Calculated properties

According to HSE12s, the (100) surface plane of ScZrTi$_2$P$_2$ (I4mm) (7.3 Å thick) has a work function φ of 3.60 eV.
According to HISS, the (11$\bar{2}$0) surface plane of Sc$_3$C (R$\bar{3}$m) (9.8 Å thick) has a work function φ of 3.01 eV.
According to PET-OMAD-S (machine-learned potential), Na$_3$LuCl$_6$ (R$\bar{3}$) has a ΔE$_f$ of -1.89 eV atom⁻¹.
At the r²SCAN level, a Ca dopant on an Y site (Ca$_\text{Y}$) in Mg$_3$Y$_2$Cu (R$\bar{3}$m) (on 1 of 8 sublattice sites) shows a ΔE$_{sub}$ of 0.15 eV.
At the SG4 level, the (001) surface of BiInS3 (Pnma) (13.0 Å film) shows a computed lowest direct bandgap of 1.868 eV. Measurements on BiInS3 (Pnma) find a band gap of 1.3 eV (film, 500 nm, optical absorption).
At the r²SCAN level, a neutral Sb vacancy defect (v$_\text{Sb}$) in CaPt$_7$Sb$_2$P$_2$ (I4/mmm) (24-atom cell, chemical potentials of the pure elements) shows a defect formation energy of 2.37 eV.
According to GGA-PBEsol, Sc$_8$Bi$_3$SbS$_4$ (Fmm2) has a ΔE$_f$ of -1.32 eV atom⁻¹.
At the HSE level, ScCuSeS (Cm) shows a density of 4.625 g/cm^3, a ⟨d$_{NN}$⟩ of 2.399 angstrom, an a of 6.619 angstrom, a lattice parameter b of 11.46 angstrom, a lattice parameter c of 6.237 angstrom and a lattice angle β of the conventional cell of 90.10 °.
According to DFT-LDA, the (10$\bar{1}$0) surface plane of Sc$_3$NiGa$_3$Ge$_2$ (P$\bar{6}$2m) (5.7 Å thick) has a density of states N(E) averaged over approximately E$_F$ ± 0.2 eV of 0.393 states/eV per atom.
At the DFT-LDA level, the (010) surface plane of Sc$_6$Se$_2$S$_3$ (C2/m) (16.4 Å thick) shows a density of states N(E) averaged over approximately E$_F$ ± 0.2 eV of 0.628 states/eV per atom.
According to HSE, a Si dopant on a Ge site (Si$_\text{Ge}$) (4-fold site) in ZrCuGe$_2$ (P4/nmm) (on 1 of 16 sublattice sites) has a ΔE$_{sub}$ of -0.03 eV.
According to HSE, the (010) surface plane of Ti$_5$TaN$_6$ (C2/m) (13.5 Å thick) has a density of states N(E) averaged over approximately E$_F$ ± 0.2 eV of 0.305 states/eV per atom.
According to HISS, the (100) surface plane of RbAuSe (Cmcm) (10.1 Å thick) has an ionization potential of 4.95 eV.
According to r²SCAN, a (101) surface slab of BaRu$_2$As$_2$ (thickness t ≈ 8 Å (ordered-cell indices), Sb substitution at the outermost As sites) has a density of states N(E) averaged over approximately E$_F$ ± 0.2 eV of 0.861 states/eV per atom.
At the HSE level, the (10$\bar{1}$0) surface plane of Cs$_2$ScCoBr$_6$ (P$\bar{3}$m1) (6.6 Å thick) shows a net magnetic moment μ of 0.20 μB/atom.
According to GGA-PBEsol, a neutral In vacancy (site 1 of 2) in RbYIn2Cl6 (R3) (30-atom cell) has an avg. 1NN radial relaxation around the defect (+ outward, − inward) of 0.224 angstrom and a greatest distance moved by any host atom of 0.328 angstrom.
According to vdW-DF3-opt2, the (010) surface plane of CaP$_4$ (P2$_1$/c) (10.3 Å thick) has an ionization potential of 4.70 eV.
According to GGA-PBEsol, In$_2$Sn$_5$ (Immm) (remark: without LO-TO splitting) has an ω$_{max}$(Γ) of 111 cm^-1.
At the HSE06+D3(BJ) level, a neutral native Ni interstitial (Ni$_\text{i}$) in RhNi$_3$Se$_8$ (P$\bar{3}$m1) (36 atoms per supercell) shows a density of states N(E) averaged over approximately E$_F$ ± 0.4 eV of 0.260 states/eV per atom.
At the r²SCAN level, Y4PdZn2Al (R-3m) shows an a of 5.036 angstrom, a lattice parameter c of 24.60 angstrom, a density of 5.715 g/cm^3, a ⟨d$_{NN}$⟩ of 3.029 angstrom and a shortest interatomic distance d$_{min}$ of 2.986 angstrom.
According to r²SCAN, a (110) surface slab of PdCd (thickness ~11 Å, Zn replacing the outermost Cd atoms) has a computed band-gap energy of 0.00 eV.
At the MACE-MPA-0+D3(BJ) (machine-learned potential) level, a neutral Cd vacancy defect (v$_\text{Cd}$) (site 1 of 5) in Cd$_5$Zn$_3$Se$_2$Te$_6$ (R3m) (48-atom cell, chemical potentials of the pure elements) shows a defect formation energy of 1.44 eV.
At the GGA-PBEsol level, a Zn dopant on a Ga site (Zn$_\text{Ga}$) in PuGa$_3$ (P6$_3$/mmc) (on 1 of 18 sublattice sites) (remark: not the ground state) shows a ΔE$_{sub}$ of 0.54 eV.
According to PBEsol+DMFT, the (11$\bar{2}$0) surface plane of ZrFeSb (P6$_3$mc) (4.3 Å thick) has a computed band-gap energy of 0.00 eV.